TaMoN2 (space group P-6m2); LDA; calculated band gap 0.00 eV
K2La2BiSb (space group Imm2), 1/1 superlattice; GGA-PBE; density of states within about 0.4 eV of the Fermi level 0.651 states/eV per atom
NiAs-type NiBi; LAK; calculated band gap 0.00 eV; vs measured: band gap 0 eV (B8_1, a metal, no gap)
Sc2SeTe2, sheet; HSE03; calculated band gap 1.11 eV
CoNiSi4 (space group P4/mmm), 1/1 superlattice; r²SCAN; density of states within about 0.4 eV of the Fermi level 0.170 states/eV per atom
MoTe2, sheet, bilayer, 0° twist, Te atop Te; r2SCAN+rVV10; ionization energy 5.02 eV
W2S3Se (space group P3m1); PBE+D3(BJ); density 8.353 g/cm³; mean distance to the nearest neighbour 2.430 Å; lattice constant a 3.184 Å; lattice constant c 12.29 Å; mean distance from W to its 6 nearest neighbours 2.440 Å
Na6ZnAl2 (space group C2/m); GGA-PBE; density 1.692 g/cm³; mean distance to the nearest neighbour 2.956 Å; lattice constant a 9.405 Å; lattice constant b 5.424 Å; lattice constant c 10.38 Å; β of the conventional cell 107.4 °
CoNiCu2 (space group P2/c), 2/2 superlattice; GGA-PBE; net magnetic moment 0.52 μB/atom
CaLa (space group P4/mmm), 1/1 superlattice; SCAN; volume 39.8 Å³/atom
Li2TaNbN2Cl2 (space group P-6m2), 1/1 superlattice; AM05; volume 13.5 Å³/atom
GaTe, sheet, 2L, θ = 0°, Te-over-hollow registry; PBE+D3(BJ) (remark: doubtful); electron affinity 3.94 eV
ScSbSe2Te, sheet, bilayer, parallel stacking, Te above subsurface Se; r²SCAN (remark: doubtful: the smearing may have much effect on the result); ionization energy 3.82 eV
TaMoW6 (space group R-3m), 2 + 2 superlattice; revPBE (remark: doubtful: it includes the strain energy of another functional's geometry); formation energy -0.04 eV/atom
InGaS2, sheet; HSE06; calculated band gap 2.99 eV
hexagonal LaCl3 (space group P63/m); HSE06@PBE; calculated band gap 6.60 eV; vs measured: band gap 7.0 eV
GdScO3 (space group P3m1), 1/1 superlattice; rigid-ion Morse (force field) (remark: doubtful: it relaxed to a cell whose proportions differ from the given one's by over 8%); volume 14.1 Å³/atom; vs measured: GdScO3 (Pnma): volume 12.47 Å³/atom (diffraction)
SnSi2Ge3 (space group Imm2); SCAN; calculated band gap 0.44 eV
Ti2Ta2CN (space group Cmmm), 1/1 superlattice; GGA-PBE; formation energy -0.84 eV/atom
Na2Mg2SbAs (space group Pccm), 2/2 superlattice; GGA-PBEsol; formation energy -0.56 eV/atom
WSeTe, sheet; rSCAN (remark: doubtful); ionization energy 5.50 eV
ZrWN2 (space group P-3m1), 1/1 superlattice; GGA-PBEsol; density 11.56 g/cm³; mean distance to the nearest neighbour 2.208 Å; lattice constant a 2.923 Å; lattice constant c 5.884 Å; mean distance from W to its 6 nearest neighbours 2.176 Å; mean distance from Zr to its 6 nearest neighbours 2.304 Å
HfSe2, sheet, bilayer, 0° twist, Se atop Se; LDA; electron affinity 5.95 eV
GeGaSbTe4, sheet, bilayer, one layer rotated by 180°, Te directly above Sb; LDA (remark: doubtful); density of states within about 0.2 eV of the Fermi level 0.563 states/eV per atom; binding energy of the two layers 0.328 J/m²
Sc2TaNbRu2Fe2 (space group Pma2), 2/2 superlattice; SevenNet-l3i5 (machine-learned potential); shear modulus (Hill average) 42.30 GPa; Young's modulus (Hill average) 115.6 GPa
wurtzite AlAs; MACE-MPA-0+D3(BJ) (machine-learned potential); bulk modulus 90 GPa; vs measured: AlAs (F-43m): bulk modulus 74 GPa (X-ray diffraction in a diamond anvil cell)
Ca2Mg2As2IBr (space group Pmm2), 1/1 superlattice; PET-OMat-S (machine-learned potential); shear modulus (Hill average) 5.99 GPa; Young's modulus (Hill average) 16.55 GPa
YAl2SiGe (space group P3m1), 1/1 superlattice; GGA-PBE; volume 20.6 Å³/atom
MgZnPI (space group Pc), 2/2 superlattice; GGA-PBEsol; density 3.753 g/cm³; mean distance to the nearest neighbour 2.447 Å; lattice constant a 7.653 Å; lattice constant b 8.364 Å; lattice constant c 7.192 Å; β of the conventional cell 107.8 °
Ga3AlP2SbAs (space group Cm), 1/1 superlattice; GGA-PBE; formation energy -0.32 eV/atom
InSe, sheet, two layers, turned 180°, Se over Se; PET-MAD-S 1.6+D3(BJ) (machine-learned potential); binding energy of the two layers 0.156 J/m²
ScAlO3 (space group Pm-3m); r²SCAN; hole mass (harmonic mean over directions) 0.657 m_e